compound	symmetry	case	measured	theory	remark	result
MgCu2P2O8	P1	-	-	LDA	doubtful: the run may have ended in a false, metastable or unconverged electronic or spin state	theoretical widest gap near the Fermi level 3.034 eV; theoretical gap between filled and empty levels 0.000 eV
Ge6AsNO8F6	R3	-	-	HSE06	-	median energy of the optical transitions 8.312 eV
Ta4SeS	Imma	-	-	vdW-DF-cx	-	density of states within about 0.4 eV of the Fermi level 0.565 states/eV per atom
CrB-type strontium monogermanide	-	(001) surface plane, thickness t = 10.3 Å	-	HSE06	doubtful	work function 3.00 eV
TaN (tantalum(III) nitride)	P6_3/mmc	-	-	HSE06	-	density of states within about 0.4 eV of the Fermi level 0.118 states/eV per atom
chalcopyrite ZnGeAs2	I-42d	Ta substituting for Ge, 1 in 8	-	DD-RSH-CAM	-	theoretical gap between filled and empty levels 0.531 eV; net spin moment of the cell 1 μB; largest spin moment on one atom 0.613 μB
KB2SbO6	R-3	neutral O interstitial, 40-atom cell, from the pure elements	-	BEEF-vdW	doubtful: it includes the strain energy of another functional's geometry	defect formation energy 1.92 eV
beta-molybdenum diboride	-	Br_B defect (site 1 of 2), 1 of 16 replaced	-	r2SCAN	-	substitution energy 6.08 eV
Ir2PdSn4	R-3m	Cd_Sn defect (6-fold site), 1 of 16 replaced	-	HSE06	-	density of states within about 0.4 eV of the Fermi level 0.355 states/eV per atom
LaRhAsO	P4/nmm	-	-	mBEEF	-	theoretical band gap 0.00 eV
Si5Ge2Sn3	Imm2	-	-	HSE12s	-	theoretical widest gap near the Fermi level 0.433 eV; theoretical gap between filled and empty levels 0.433 eV
MgZn3Te4	-	(11-20) slab, around 11 angstroms thick, outermost tellurium swapped out for selenium	-	optPBE-vdW	-	theoretical smallest direct gap 1.964 eV
Nb4SnC2S	P-6m2	neutral C-on-S antisite, 32-atom cell	-	HSEsol	-	density of states within about 0.4 eV of the Fermi level 0.359 states/eV per atom
La5YSb6	C2/m	(010) surface, 20.4 Å film	-	HISS	-	theoretical band gap 0.00 eV
Hf10Zn4AlGa	Cmmm	-	-	LDA	doubtful: it includes the strain energy of another functional's geometry	energy of formation -0.23 eV/atom
NaLiBe2As2	P-3m1	(11-20) surface plane, thickness t = 9.5 Å	-	TPSS	-	ionization energy 4.49 eV
Tl3ClBr2	C2/m	S substituting for Cl, 1 in 5	-	WC	doubtful: it includes the strain energy of another functional's geometry	substitution energy 2.04 eV
CoIn8	P-62m	(10-10) surface, 13.5 Å film	-	PBEsol	-	density of states within about 0.2 eV of the Fermi level 0.604 states/eV per atom
Hf3Mn2Pd	P4/mmm	-	-	PBEsol	-	bulk modulus 176 GPa
FePt4Pd	P4/mmm	-	-	vdW-DF2	doubtful: it includes the strain energy of another functional's geometry	energy of formation 0.08 eV/atom
In3Ga5As8	Pm	neutral Ga-on-In antisite (site 3 of 3), 32-atom cell, from the pure elements	-	PBEsol	-	defect formation energy -0.20 eV
MgTaRuIr	F-43m	(110) surface plane, thickness t = 6.6 Å	-	r2SCAN	-	work function 4.36 eV
BaAg2Al	P63/mmc	(10-10) surface, 11.9 Å film	-	MACE-MPA-0 (machine-learned potential)	-	surface energy 0.73 J/m2
BaGaSnH	P3m1	(11-20) surface plane, thickness t = 11.3 Å	-	WC	-	ionization energy 3.72 eV
IrCo2Al3	P4/mmm	In_Ir defect, 1 of 4 replaced	-	PBEsol	-	lattice constant a 2.900 Å; lattice constant c 8.834 Å; mean distance from the doped site to its 14 nearest neighbours 2.803 Å; change in volume per atom 3.138 %
CuInSeS	Cc	-	-	r2SCAN	-	density 5.264 g/cm³; mean distance to the nearest neighbour 2.380 Å; lattice constant a 8.005 Å; lattice constant b 8.008 Å; lattice constant c 6.960 Å; β of the conventional cell 125.1 °
zinc-blende GaSb	F-43m	As substituting for Ga, 1 in 16	undoped GaSb (F-43m): band gap 0.67 eV	ωB97X	-	theoretical widest gap near the Fermi level 3.585 eV; theoretical gap between filled and empty levels 3.585 eV
HfAgZn	P-62m	(10-10) surface plane, thickness t = 20.1 Å	-	HSE06	-	theoretical band gap 0.00 eV
NiPSe3 (nickel phosphorus triselenide)	R-3	two-dimensional crystal, 2L	-	r2SCAN+D3(BJ)	not the ground state	ionization energy 5.22 eV
Ag2TeI6	P-31m	two-dimensional crystal, 2L	-	r2SCAN+D3(BJ)	-	electron affinity 4.48 eV
CsNaTe	P4/nmm	(100) surface, 7.9 Å film	-	HSE06	-	ionization energy 4.23 eV
BaTaRhO6	P312	(11-20) surface, 7.9 Å film	-	PBEsol	doubtful: the gap is so narrow that the bands may be crossed or inverted	theoretical band gap 0.07 eV